α-dicobalt silicate by DFT (PBEsol) → lattice constant a 9.942 Å, lattice constant b 5.821 Å, lattice constant c 4.828 Å; vs observed: a = 10.302, b = 6.003, c = 4.782 Å (diffraction, on the paper's own axes)